compound	symmetry	case	measured	method	mean atomic volume [Å^3/atom]
GaAl₂Sb₃	C222₁, #20	-	-	PET-OMAD-S (machine-learned potential)	28.9
Pt2Mo-type VNi₂	Immm, #71	-	volume 11.57 Å³/atom (diffraction)	r²SCAN	11.1
Cu₂MgSiO₄	C2/m, #12	-	-	PBEsol	10.1
Be₂Zn₄Se₂Te₃S	Cm, #8	-	-	HSE06	23.2
Cu₂CdSnS₂Te₂	Fmm2, #42	at p = 2 GPa	-	HSE06	24.9
cubic calcium metasilicate perovskite	Pm3̄m, #221	-	CaSiO3 (P-1): volume 12.18 Å³/atom (diffraction)	AFQMC	9.1
Sc₂AlN₃	Immm, #71	at p = 10 GPa	-	HSE06	10.0
ordered Si₀.₅Ge₀.₅C	P4̄m2, #115	-	-	r²SCAN	11.1